Computed values

CH6F6N3As (R-3m), at 3 GPa; HSE06+D3(BJ); volume: 9 Å³ per atom
WMnSr2O6 (P2_1/c), (100) in-plane biaxial strain of +0.8%; DFT (PBEsol) (remark: not the ground state); largest spin moment on one atom: 4.149 μB; energy relative to the unstrained cell: 1.103 meV/atom; mean in-plane stress, positive in tension: 1.762 GPa; vs measured: unstrained WMnSr2O6 (P21/c): ordered moment = 4.54 μB (for Mn, 2.4 K, neutron powder diffraction)